{"formula": "La3Ni2Ga3", "sg": "#63", "xc": "r2SCAN, from the optical spectrum", "ωp,intra [eV]": 3.10}
{"formula": "Fe2Co3Si", "sg": "P-3m1", "case": "(10-12) surface", "xc": "DFT-r2SCAN", "electron work function [eV]": 4.9}
{"formula": "Hf2Ta2C3", "sg": "#12", "xc": "DFT-r2SCAN", "second-largest principal plasma energy ħω_p as a fraction of the largest": 0.77, "planar-surface αs [%]": 49, "luminous transmittance in daylight (10 nm film) [%]": 29, "negative of the ratio of the real to the imaginary part of the permittivity at 633 nm": 0.00, "reflectance at 633 nm [%]": 48, "reflectance difference between polarizations at 633 nm [points]": 5}
{"formula": "NiMnV4O12", "sg": "C2", "xc": "r2SCAN+U", "shear modulus of elasticity [GPa]": 32, "modulus of elasticity [GPa]": 82}
{"formula": "beta-Li5AlO4", "xc": "DFT-r2SCAN", "density [g cm⁻³]": 2.27, "E_compound − E_competing phases [meV per atom]": 5, "cohesion energy [eV per atom]": 4.67, "experimental value": "Li5AlO4 (phase not stated): density 2.22 g/cm³"}
{"formula": "AcOBr", "sg": "#129", "xc": "rev-vdW-DF2", "magnetic moment [μB/atom]": 0.0}
{"formula": "Ti4SiN2", "sg": "#63", "xc": "r2SCAN, from the optical spectrum", "ωp,intra [eV]": 3.05}
{"formula": "(110)-oriented Tb3AlS6 surface", "sg": "#36", "xc": "r2SCAN+rVV10", "surface energy σ [J/m^2]": 0.8}
{"formula": "SrAlSiN3", "sg": "Cc", "case": "(010) surface", "xc": "DFT-r2SCAN", "surface energy σ [J/m^2]": 1.5}
{"formula": "chalcopyrite ZnSnP2", "case": "temperature: 300", "xc": "DFT-PBEsol", "c-axis lattice thermal conductivity at 300 K (BTE, PBEsol) [W/m-K]": 40.04, "experimental value": "thermal conductivity 4.2 W/(m K) (polycrystal, 300 K, flash thermal diffusivity)"}
{"formula": "UIr3B2", "sg": "P6/mmm", "xc": "DFT-r2SCAN", "remark": "the magnetic order is undecided", "maximum local magnetic moment [Bohr magnetons]": 2.08, "volume magnetization μ0M [T]": 0.00, "magnitude of the spin polarization at the Fermi level [%]": 0.00, "lowest energy among non-FM spin configurations, referenced to FM [meV per magnetic atom]": -1}
{"formula": "In3Te2Se2", "sg": "C2/m", "case": "(001) surface", "xc": "r2SCAN+rVV10", "surface energy σ [J/m^2]": 0.3}